{"compound": "B3 zinc monoxide", "system": "(001) plane strained biaxially by +2%", "method": "PBEsol", "mean electron effective mass [electron masses]": 0.12, "experimental value": "unstrained ZnO (phase not stated): electron mass 0.27 m_e (4 K)"}
{"compound": "zinc-blende CdTe", "space_group": "F-43m", "system": "at 2 GPa", "method": "PBEsol", "elastic constant C44 [GPa]": 18.92, "Poisson's ratio (Hill average)": 0.381, "longitudinal speed of sound in a polycrystal [km/s]": 3.351, "transverse speed of sound in a polycrystal [km/s]": 1.471, "elastic Debye temperature [K]": 154.5, "experimental value": "CdTe (F-43m) at ambient pressure: Poisson's ratio 0.4, Debye temperature 160 K (calorimetric, limit T to 0 K); CdTe (cubic, F-43m) at ambient pressure: C44 19.9 GPa (single crystal); CdTe (zincblende, F-43m) at ambient pressure: longitudinal speed of sound 3.4 km/s (300 K), transverse speed of sound 1.7 km/s (300 K)"}
{"compound": "hexagonal NiSe", "space_group": "P63/mmc", "method": "RPBE", "density of states within about 0.2 eV of the Fermi level [states/eV per atom]": 0.685}
{"compound": "half-Heusler ScPdSb", "method": "PET-OMAD-S (machine-learned potential)", "shear modulus (Hill average) [GPa]": 44.13, "Young's modulus (Hill average) [GPa]": 115.6, "elastic constant C11 [GPa]": 145.9, "elastic constant C12 [GPa]": 78.76, "elastic constant C44 [GPa]": 52.98, "Poisson's ratio (Hill average)": 0.310}
{"compound": "beta-cristobalite silicon(IV) oxide", "space_group": "No. 122", "method": "PBEsol", "hole mass (harmonic mean over directions) [m_e]": 3.374, "shear modulus (Hill average) [GPa]": 29.05, "Young's modulus (Hill average) [GPa]": 61.42, "elastic constant C11 [GPa]": 82.80, "elastic constant C12 [GPa]": -39.10, "experimental value": "SiO2 (amorphous, glass): shear modulus 31 GPa; SiO2 (amorphous, silica glass): Young's modulus 69 GPa (fibre)"}
{"compound": "HgTe", "space_group": "F-43m", "method": "PBE+D3(BJ)", "theoretical band gap [eV]": 0.00, "experimental value": "band gap 0.0 eV (zincblende, 298 K, zero-gap, direct)"}
{"compound": "hexagonal Ni3SnIn2", "space_group": "No. 187", "method": "optB86b-vdW", "formation energy [eV per atom]": -0.24}
{"compound": "ZrTaB2", "space_group": "P4/mmm", "method": "PBEsol", "resistivity at 300 K [μΩ cm]": 6.2}
{"compound": "NaCl-type calcium monoselenide", "method": "PBEsol", "remark": "without LO-TO splitting", "highest zone-center phonon frequency [cm⁻¹]": 182, "experimental value": "highest zone-centre phonon 168 cm⁻¹ (single crystal, infrared reflection)"}
{"compound": "cubic CoAgAl2", "space_group": "No. 225", "method": "PBEsol", "density [g/cm³]": 6.784, "mean distance to the nearest neighbour [Å]": 2.599, "lattice constant a [Å]": 6.001, "mean distance from the Ag site to its 8 nearest neighbours [Å]": 2.599}
{"compound": "wurtzite magnesium selenide", "method": "PBEsol", "bulk modulus [GPa]": 48, "experimental value": "MgSe (Fm-3m): bulk modulus 62.8 GPa (powder, energy-dispersive X-ray diffraction under pressure)"}
{"compound": "CaF2-type PtGa2", "system": "at the lattice parameters of AuGa2", "method": "r2SCAN", "density of states within about 0.2 eV of the Fermi level [states/eV per atom]": 0.413, "mean Fermi velocity [10⁵ m/s]": 9.967}
{"compound": "cubic strontium monoselenide (SrSe)", "space_group": "No. 225", "system": "at the lattice parameters of BaSe", "method": "rSCAN", "hole mass (harmonic mean over directions) [m_e]": 0.519}
{"compound": "WC-type niobium(III) nitride", "system": "(11-20) plane strained biaxially by -1%", "method": "PBEsol", "lattice constant a [Å]": 2.918, "lattice constant c [Å]": 2.828, "density [g/cm³]": 8.449, "mean distance to the nearest neighbour [Å]": 2.198, "shortest distance from N to its first shell of neighbours [Å]": 2.198, "longest distance from N to its first shell of neighbours [Å]": 2.208, "experimental value": "unstrained NbN (WC type, P-6m2): a = 2.95 Å (Nb-rich limit of homogeneity range); unstrained NbN (fcc, Fm-3m): density 8.4 g/cm³ (298 K)"}
{"compound": "γ-TiAl", "space_group": "P4/mmm", "system": "at 8 GPa", "method": "PET-OMat-S (machine-learned potential)", "lowest optical phonon at the zone centre (negative if imaginary) [cm⁻¹]": 300.7}
{"compound": "half-Heusler YNiSb", "system": "under 4.5 GPa", "method": "PBEsol", "lattice constant a [Å]": 6.187, "density [g/cm³]": 7.556, "mean distance to the nearest neighbour [Å]": 2.679, "shortest distance from Y to its first shell of neighbours [Å]": 2.679, "longest distance from Y to its first shell of neighbours [Å]": 2.679, "change in volume [%]": -3.965, "experimental value": "YNiSb (F-43m) at ambient pressure: a = 6.312 Å (diffraction)"}
{"compound": "Ag2BrCl", "space_group": "P4/mmm", "method": "GFN1-xTB (tight binding)", "shear modulus (Hill average) [GPa]": 8.77, "Young's modulus (Hill average) [GPa]": 25.00, "energy of mixing from AgCl and AgBr in the Fm-3m structure [meV/atom]": -3.246, "Poisson's ratio (Hill average)": 0.426, "longitudinal speed of sound in a polycrystal [km/s]": 3.408, "transverse speed of sound in a polycrystal [km/s]": 1.225}
{"compound": "tetragonal ordered Sc0.5In0.5N", "space_group": "No. 123", "system": "under 6 GPa", "method": "PBEsol", "remark": "without LO-TO splitting", "highest zone-center phonon frequency [cm⁻¹]": 532}
{"compound": "hexagonal boron nitride (BN)", "space_group": "No. 187", "system": "(0001) plane strained biaxially by -1.5%", "method": "HSE03", "theoretical smallest direct gap [eV]": 5.701, "experimental value": "BN (hexagonal (layered), P63/mmc): smallest direct gap 6.42 eV (film, 300 K, photocurrent excitation spectroscopy)"}
{"compound": "rhombohedral ordered In0.5Al0.5N", "space_group": "No. 166", "system": "(0001) plane strained biaxially by +2%", "method": "PBE0@PBE", "theoretical band gap [eV]": 3.30, "experimental value": "In0.5Al0.5N (alloy, wurtzite, P63mc): optical gap 2.56 eV (film, sputtered on sapphire, degenerate n-type 10^20-10^21 cm-3, Burstein-Moss shifted)"}
{"compound": "TaSiAs", "space_group": "P4/nmm", "method": "PET-OMAD-S (machine-learned potential)", "remark": "without LO-TO splitting", "highest zone-center phonon frequency [cm⁻¹]": 417, "experimental value": "TaSiAs (P4/nmm): highest zone-centre phonon 420 cm⁻¹ (nanostructure, Raman)"}
{"compound": "tetragonal lead titanium oxide (PbTiO3)", "space_group": "No. 99", "system": "(001) plane strained biaxially by +2.25%", "method": "PBEsol", "volume [Å³ per atom]": 12.5, "experimental value": "unstrained PbTiO3 (P4mm): volume 12.67 Å³/atom (158 K, diffraction)"}
{"compound": "rock-salt scandium(III) nitride", "space_group": "No. 225", "method": "PBEsol", "lattice constant a [Å]": 4.472, "density [g/cm³]": 4.378, "mean distance to the nearest neighbour [Å]": 2.236, "mean distance from N to its 6 nearest neighbours [Å]": 2.236, "experimental value": "a = 4.5 Å (rock salt), density 4.21 g/cm³ (cubic, theoretical (fully dense) density)"}
{"compound": "rhombohedral SrCP2", "space_group": "No. 166", "method": "PET-OMat-S (machine-learned potential)", "volume [Å³ per atom]": 31.3}
{"compound": "epsilon-Ti2N", "space_group": "P42/mnm", "method": "LDA", "density of states within about 0.2 eV of the Fermi level [states/eV per atom]": 0.463}
{"compound": "CrB-type calcium monosilicide", "method": "PBEsol", "electron-phonon coupling constant λ": 0.257, "electrons' mean free path at 300 K [nm]": 8.545}
{"compound": "tetragonal lanthanum sulfochloride (LaSCl)", "space_group": "No. 129", "method": "PBEsol", "volume [Å³ per atom]": 26.1, "experimental value": "LaSCl (Pbcm): volume 28.01 Å³/atom (diffraction)"}
{"compound": "B2 AgCd", "system": "under uniaxial strain of +1.2% in the [111] direction", "method": "PET-OMAD-S (machine-learned potential)", "energy relative to the unstrained cell [meV/atom]": 1.022, "uniaxial stress, positive in tension [GPa]": 1.470}
{"compound": "AlB2-type TaB2", "space_group": "P6/mmm", "system": "-3% biaxial strain in the (11-20) plane, other dimensions held", "method": "PBEsol", "resistivity at 300 K [μΩ cm]": 6.8, "experimental value": "unstrained TaB2 (P6/mmm): resistivity 37.4 μΩ cm (293 K)"}
{"compound": "rock-salt scandium monoantimonide", "system": "(110) plane strained biaxially by +0.5%", "method": "MACE-MPA-0 (machine-learned potential)", "lowest optical phonon at the zone centre (negative if imaginary) [cm⁻¹]": 189.1}
{"compound": "tetragonal NbMo2", "space_group": "No. 139", "method": "r2SCAN", "volume [Å³ per atom]": 16.4}
{"compound": "monoclinic ordered Mg0.5Zn0.5O", "space_group": "No. 8", "method": "PBEsol", "bulk modulus [GPa]": 133}